Computed values

Within PBEsol, ferroelectric lithium niobate ((0001) biaxial strain, ε = -2%) is found to have a volume per atom of 10.2 A^3/atom. Experimentally, unstrained LiNbO3 (R3c) has a volume of 10.62 Å³/atom (300 K, diffraction).
monoclinic Y₃Sc₂GaN₆ in C2/m, no. 12 (with the lattice vectors of Y₃Sc₂InN₆) was studied in HSE06, where its computed Eg (direct) equals 1.571 eV.
Within r2SCAN, TiPt2In in Fm-3m (on the lattice of TiNi2In) is found to have a lowest Γ-point phonon frequency excluding acoustic modes (imaginary reported as negative) of 100.6 cm^-1.
hexagonal CeAgGe in P6₃mc, no. 186 was studied in PBEsol+SOC, where its maximum atom-resolved spin moment equals 0.763 μ_B and its maximum absolute m_orb over all atomic sites equals 0.623 μ_B. In experiments on it, the ordered moment is 1.6 μB (for Ce, neutron powder diffraction).
Within r2SCAN, α-tin monosulfide (uniaxial strain ε = -1% along [001]) is found to have a first-shell S bond distance (max.) of 2.646 angstrom and an average transverse strain of 0.291 %.
rhombohedral Sc₂SiGeS₆ in R3, no. 146 was studied in MACE-MPA-0+D3(BJ) (machine-learned potential), where its E_form equals -1.26 eV/atom.
Within OFR2, tetragonal RhAg₂Zn₄ in I4/mmm, no. 139 is found to have a computed band gap of 0.00 eV.
orthorhombic Cl₃F in Cmc2₁, no. 36 (at a pressure of 6 GPa) was studied in PET-OMAD-S+D3(BJ) (machine-learned potential), where its lowest Γ-point phonon frequency excluding acoustic modes (imaginary reported as negative) equals -29.63 cm^-1.
Within PET-OMat-S (machine-learned potential), orthorhombic CdZn₃SeTe₃ in Pmm2, no. 25 is found to have a compression modulus of 42 GPa.
Within HSE06, trigonal LaSc₂LuO₆ in P3m1, no. 156 is found to have a computed Eg (direct) of 5.308 eV.
monoclinic La₆As₂SbP₃ in C2/m, no. 12 was studied in HSE06, where its E_form equals -1.74 eV/atom.
monoclinic ZrTi₂O₆ in Cm, no. 8 (at a pressure of 7.5 GPa) was studied in r2SCAN, where its lattice parameter along the a axis equals 9.711 angstrom, its b-axis lattice constant equals 3.609 angstrom, its c-axis lattice parameter equals 6.544 angstrom, its crystallographic density Dx equals 4.697 g/cm^3, its mean NN distance equals 1.869 angstrom and its shortest Zr–neighbor distance in the first coordination shell equals 2.037 angstrom. Measurements on ZrTi2O6 (srilankite, Pbcn) at ambient pressure find a density of 4.77 g/cm³.
orthorhombic HfSnGe₂O₈ in Cmm2, no. 35 was studied in PBEsol, where its lowest Γ-point phonon frequency excluding acoustic modes (imaginary reported as negative) equals 84.89 cm^-1, its average ε∞ equals 4.698, its average lattice thermal conductivity at 300 K equals 12.85 W/(m K), its directionally averaged lattice thermal conductivity at 300 K without isotope scattering equals 13.06 W/(m K) and its mean long-wavelength refractive index equals 2.167.
tetragonal Rh₃CuTi₄ in P4/mmm, no. 123 was studied in rev-vdW-DF2, where its volume per atom equals 14.6 A^3/atom.
Within MACE-MPA-0 (machine-learned potential), LuZr3N4 in Cmmm is found to have a lowest Γ-point phonon frequency excluding acoustic modes (imaginary reported as negative) of 123.6 cm^-1.
Within HSE06, triclinic SrAg₂SiS₃Se in P1, no. 1 is found to have an electron band mass of 0.24 m_0.
Within PET-MAD-S 1.6 (machine-learned potential), CuAu-ordered silver indium selenide is found to have a compression modulus of 48 GPa. In the lab, AgInSe2 (chalcopyrite, I-42d) shows a bulk modulus of 42 GPa.
triclinic MoW₃S₄Se₄ in P1, no. 1 was studied in r2SCAN+rVV10, where its ΔE_mix vs. Cm MoSSe and Cm WSSe equals -1.71 meV atom⁻¹.
cubic AuPbBi in F4̄3m, no. 216 was studied in HSE06, where its computed band gap equals 0.00 eV.
rhombohedral MgSc₂SnO₆ in R3, no. 146 (at a pressure of 12 GPa) was studied in SCAN+rVV10, where its computed band gap equals 4.88 eV.
Within LDA, Nb3WCN2 in Imm2 is found to have a computed band gap of 0.00 eV.
Sr2AlVO6 in Fm-3m was studied in LDA+U (remark: doubtful), where its electron band mass equals 1.26 m_0.
rhombohedral InGa₅BN₇ in R3m, no. 160 was studied in PET-OMAD-S (machine-learned potential) (remark: without LO-TO splitting), where its highest-frequency Γ mode without LO–TO splitting equals 1101 cm^-1.
cubic NbZrMo₄ in F4̄3m, no. 216 was studied in HSE06, where its lowest Γ-point phonon frequency excluding acoustic modes (imaginary reported as negative) equals 170.5 cm^-1.
Within HSE06, MgZr2Rh3 in P4/mmm (remark: doubtful: it includes the strain energy of another functional's geometry) is found to have an E_form of -0.96 eV/atom.
monoclinic ordered Sc₀.₅In₀.₅N in C2/m, no. 12 (uniaxial strain ε = +2.4% along [001]) was studied in HSE06, where its computed band gap equals 2.51 eV.
Within HSE06, 2-manganese tetraphosphide in P1̄, no. 2 (remark: without LO-TO splitting) is found to have a highest-frequency Γ mode without LO–TO splitting of 555 cm^-1.
Within r2SCAN+rVV10, orthorhombic Cd₂Sn₂S₃Te in Amm2, no. 38 (with the lattice vectors of Pb₂Sn₂S₃Te) (remark: without LO-TO splitting) is found to have a highest-frequency Γ mode without LO–TO splitting of 247 cm^-1.
Within SevenNet-l3i5 (machine-learned potential), trigonal Ba₃Au₂Zn₂As₄ in P3̄m1, no. 164 (uniaxial strain ε = -1.5% along [11̄00]) is found to have a strain energy Es of 1.228 meV atom⁻¹ and a stress along the uniaxial loading direction (positive for tension) of -0.966 GPa.
tetragonal CaZn₂In in P4/mmm, no. 123 (with the lattice vectors of CaAu₂In) was studied in r2SCAN, where its computed band gap equals 0.00 eV.
orthorhombic ZrNb₃C₄ in Pmmm, no. 47 was studied in PET-OMat-S (machine-learned potential), where its volume per atom equals 11.8 A^3/atom.
SrLaPd2Sb2 in P-3m1 was studied in r2SCAN, where its volume per atom equals 26.5 A^3/atom.